## ZrSnS4 (P2/m), freestanding sheet, 3 monolayers
DFT-LDA results
work function Φ: 6.5 eV

## FeB-type TiSi (Pnma), (001) surface, 9.9 Å film
DFT (PBEsol) results
density of states N(E) averaged over approximately EF ± 0.2 eV: 0.811 states/eV per atom

## HgCdSTe (R3m), (11-20) surface plane, 8.9 Å thick film
DFT (r2SCAN) results
mean nearest-neighbor separation: 2.588 Å
z_max − z_min of the slab's atomic positions: 7.671 Å
minimum atomic pair distance r_min: 2.505 Å

## In2GaAl2As5 (Cm), Si replacing As (next to 1 Al and 3 In), 1 out of 15
vdW-DF-cx results
remark: doubtful
net spin magnetisation per cell: 0.001 μ_B
largest atomic spin magnetic moment: 0.000 μ_B

## α-LiAlO2 (R-3m), (11-20) surface plane, 8.4 Å thick film
PBE0@PBE results
ionization energy: 7.5 eV

## Heusler MnNi2Ge (Fm-3m), (110) surface plane, 4.1 Å thick film
DFT-LDA results
density of states N(E) averaged over approximately EF ± 0.2 eV: 0.683 states/eV per atom
spin polarisation in the vicinity of the Fermi level: -6.07 %
largest atomic spin magnetic moment: 4.242 μ_B

## Fe3Co (Cmmm), (010) surface plane, 7.9 Å thick film
DFT (PBEsol) results
density of states N(E) averaged over approximately EF ± 0.2 eV: 0.964 states/eV per atom
spin polarisation in the vicinity of the Fermi level: -36.43 %
largest atomic spin magnetic moment: 2.685 μ_B

## Zn2SeTe (P-4m2), neutral Se vacancy, 32-atom supercell, elemental reference states
PBEsol+D3(BJ) results
remark: doubtful: it includes the strain energy of another functional's geometry
E_form: 3.8 eV

## AuCuSn2 (P-3m1), (11-20) surface, 8.5 Å film
PBEsol+D3 results
remark: doubtful: it includes the strain energy of another functional's geometry
surface formation energy: 1.3 J/m^2

## Hf2NbN3 (Immm), (001) surface plane, 19.0 Å thick film
DFT (PBEsol) results
work function Φ: 3.6 eV

## HfZrSi2O8 (I-4m2), In replacing Si (site 2 of 2), 1 out of 6
PW91 results
remark: doubtful: the moment doesn't fit the electron count, so bands are partly filled on this k-mesh
theoretical max. energy gap near EF: 4.549 eV
theoretical gap between the highest occupied and lowest unoccupied levels: 0.000 eV

## TaMoS2Se2 (P-6m2), In replacing Mo, 1 out of 4
DFT-LDA results
density of states N(E) averaged over approximately EF ± 0.4 eV: 0.614 states/eV per atom

## Pb2SSe (R-3m), In replacing Pb, 1 out of 14
DFT (PBEsol) results
a-axis length: 4.236 Å
c-axis length: 20.61 Å
mean distance between the dopant and its 6 nearest neighbours: 2.872 Å
volume change per atom: -1.240 %

## SbI3Cl3F5 (P1)
DFT-LDA results
CBM effective mass: 1.99 mₑ

## NaMgBO3 (C2/c), Ge replacing B, 25% Ge-doped
LAK results
theoretical max. energy gap near EF: 2.549 eV
theoretical gap between the highest occupied and lowest unoccupied levels: 1.358 eV

## RbAsF6 (R-3), (11-20) surface plane, 11.4 Å thick film
DFT (r2SCAN) results
surface formation energy: 0.1 J/m^2

## KNa2Nb3S9 (P3m1)
DFT (PBEsol) results
remark: doubtful: it includes the strain energy of another functional's geometry
KNbS3–NaNbS3 mixing energy (R3m endmembers as reference): 0.174 meV/atom

## ZnTe (I-4m2), neutral antisite Te on the Zn sublattice, (001) biaxial strain ε = -1.2%, 32-atom cell, Zn-rich limit
DFT (PBE) results
E_form: 3.6 eV

## B1 SrTe, (110) surface plane, 4.7 Å thick film
DFT (PBE) results
surface formation energy: 0.5 J/m^2

## Y2O3 (R-3c), (0001) surface, 12.7 Å film
DFT (PBEsol) results
ionization energy: 3.5 eV

## Mg2H2O3 (P-3m1), sheet, 1 layer
optB88-vdW results
ionization energy: 4.2 eV

## Sn2S3Se (Pm), freestanding sheet, 3 monolayers
PBE+D3(BJ) results
cleavage energy Ecl: 0.3 J/m^2

## Al2PAs (R3m), biaxial ε∥ = +1.2% in (0001) ∥ {111}_cubic
DFT (PBEsol) results
a-axis length: 3.989 Å
c-axis length: 19.19 Å

## Sb4SSeTe4 (Pm), sheet, 2 layers
PBE+D3(BJ) results
mean nearest-neighbor separation: 2.901 Å
distance between the outermost atomic planes: 17.07 Å
mean interlayer spacing ⟨d⟩: 9.771 Å

## alpha-LiGaO2, (11-20) surface plane, 5.8 Å thick film
WC results
ionization energy: 6.0 eV

## Fe2As (P4/nmm)
DFT-LDA results
density of states N(E) averaged over approximately EF ± 0.2 eV: 1.094 states/eV per atom
spin polarisation in the vicinity of the Fermi level: -53.78 %
largest atomic spin magnetic moment: 1.994 μ_B
lab value: ordered moment 1.28 μB (Cu2Sb type, for Fe, M(I) site)

## Ga3Te2Se (C2/m), Cd replacing Ga (next to 1 Ga, 2 Se and 1 Te), 1 out of 18
rSCAN results
theoretical max. energy gap near EF: 0.923 eV
theoretical gap between the highest occupied and lowest unoccupied levels: 0.000 eV
lab value: Ga3Te2Se (alloy, C2/m): band gap 1.78 eV (nanostructure, room-temperature photoluminescence)

## zinc-blende GaP (F-43m), (110) surface plane, 11.5 Å thick film
MS2 results
ionization energy: 5.6 eV
lab value: ionisation energy 5.98 eV (single crystal, (110) face, 1x1 surface)

## LiCuGa2S4 (I-42m), neutral Ga vacancy, 32-atom cell
DFT (PBEsol) results
remark: doubtful: the moment doesn't fit the electron count, so bands are partly filled on this k-mesh
net spin magnetisation per cell: 0.554 μ_B
largest atomic spin magnetic moment: 0.046 μ_B

## InSe (Pnnm), (010) surface plane, 16.7 Å thick film
DFT (PBE) results
work function Φ: 4.4 eV
lab value: InSe (R3m): work function 4.5 eV ((001) face, XPS secondary-electron cutoff)

## Cs3HF2 (Immm), neutral interstitial O atom, 30-atom supercell, elemental reference states
MACE-MPA-0 (machine-learned potential) results
E_form: -3.9 eV

## Ga2SeS, neutral antisite S on the Se sublattice in a sheet, 36-atom host supercell
DFT (PBE) results
remark: doubtful
CBM depth below vacuum: 3.9 eV